Task: estimate the r²SCAN result for neutral antisite As on the In sublattice (site 2 of 4) in In7P3As4 (#44) (28-atom cell).
Answer: theoretical max. energy gap near E_F 0.228 eV and theoretical energy gap between occupied and unoccupied states 0.228 eV

Task: estimate the r²SCAN result for Cd on the Al site (next to 8 Al and 2 Ga) in ordered Al0.5Ga0.5 (#38) (1 in 15).
Answer: lattice parameter along the a axis 8.943 Å, unit cell dimension b 2.785 Å, unit-cell parameter c 8.573 Å, mean dopant-site bond length (CN = 10) 2.879 Å and atomic volume change ΔΩ/Ω_0 1.335 %

Task: estimate the HSE result for a Cs2NbSeCl5(100) slab (#107) (10.9 Å film).
Answer: conduction band minimum below the vacuum level 4.20 eV

Q: What does r²SCAN give for ordered Ir2Te0.75S2.25 (#1)?
A: The directionally averaged hole effective mass (harmonic mean) is 0.530 m₀ and the energy of mixing ΔE_mix (reference states: Ir2S3 and Ir2Te3, both in space group Pbcn) is 133.6 meV per atom.

Q: What does OFR2 give for MgV2O4 (#141) (remark: not the ground state)?
A: The electronic DOS in a window of about ±0.4 eV centered on the Fermi energy is 0.540 states/eV per atom, the spin polarization near E_F is 92.53 % and the maximum spin magnetic moment on a single atom is 1.811 Bohr magnetons.
In the lab, MgV2O4 (I41/amd) shows an ordered moment of 0.7 μB (for V, neutron diffraction).

Q: What does HISS give for an ordered Ga0.6Al0.4Sb(100) slab (#5) (19.4 Å film)?
A: The conduction band minimum below the vacuum level is 4.18 eV.

Q: What does GGA-PBEsol give for a Sn2BiSbTe5(010) slab (#8) (9.3 Å film)?
A: The ionisation energy is 4.39 eV.

Task: estimate the GGA-PBEsol result for Sc6RuTe2 (#189).
Answer: enthalpy of formation -0.76 eV/atom

Task: estimate the PBEsol+U result for Fe on the Co site in double perovskite Ba2CoReO6 (1 in 4) (remark: not the ground state).
Answer: net magnetic moment of the simulation cell (spin only) 13 Bohr magnetons and maximum spin magnetic moment on a single atom 3.826 Bohr magnetons

Q: What does HSE give for ScInGa2O6 (#8)?
A: The theoretical max. energy gap near E_F is 3.821 eV and the theoretical energy gap between occupied and unoccupied states is 3.821 eV.

Task: estimate the r2SCAN+SOC result for a TiIn2(100) slab (#65) (8.5 Å film).
Answer: surface formation energy 1.01 J/m2

Task: estimate the HISS result for N on the O site (site 3 of 6) in alpha-CuI2O6 (1 in 24) (remark: doubtful).
Answer: theoretical max. energy gap near E_F 3.522 eV

Task: estimate the r²SCAN result for a Co3Si(311) slab (#221) (10.4 Å film) (remark: doubtful: the cells may differ in a second way, such as a distortion that only some of them made, so their differences needn't come from the stated change).
Answer: magnetic moment per atom 1.00 μB per atom

Q: What does r²SCAN give for a Sc4AgCu2Ga(10-10) slab (#166) (6.7 Å film)?
A: The WF is 3.36 eV.

Q: What does HSE give for a K2Na2ThO4(001) slab (#12) (14.2 Å film)?
A: The ionisation energy is 3.41 eV.

Task: estimate the GGA-PBEsol result for Ti5AlPb2 (#140).
Answer: V/N 18.1 Å^3/atom

Q: What does r²SCAN give for a neutral Sc vacancy defect (next to 2 I and 4 S) in a sheet of ordered ScSBr0.5I0.5 (36-atom cell) (remark: doubtful)?
A: The WF is 6.53 eV.

Q: What does r²SCAN give for a Mg6RhAg(100) slab (#139) (9.1 Å film)?
A: The surface formation energy is 0.99 J/m2.

Task: estimate the HSE result for Ga4AlP4As (I-4m2).
Answer: enthalpy of formation -0.54 eV/atom

Task: estimate the PET-MAD-S 1.6 (machine-learned potential) result for neutral antisite W on the Ta sublattice (site 2 of 3) in Ta3W2Mo3P8 (#6) (32-atom cell, from the pure elements).
Answer: E_f 1.17 eV

Task: estimate the PBEsol+DMFT result for Fe3Co3Ni (I4mm).
Answer: largest local d moment surviving at long times in the paramagnet 2.291 Bohr magnetons and instantaneous d-shell moment (maximum over sites) 2.604 Bohr magnetons

Q: What does rev-vdW-DF2 give for PtPd3Te4Se4 (Cm)?
A: The electronic DOS in a window of about ±0.4 eV centered on the Fermi energy is 0.444 states/eV per atom and the energy of mixing ΔE_mix (reference states: PtPd3Te8 and PtPd3Se8, both in space group C2/m) is 2.747 meV per atom.

Q: What does GGA-PBEsol give for an ordered Sc0.75In0.25N(100) slab (#139) (4.5 Å film)?
A: The conduction band minimum below the vacuum level is 2.60 eV.

Q: What does HSE give for a Mn2Ta2O7(110) slab (#12) (10.5 Å film) (remark: not the ground state)?
A: The conduction band minimum below the vacuum level is 2.89 eV.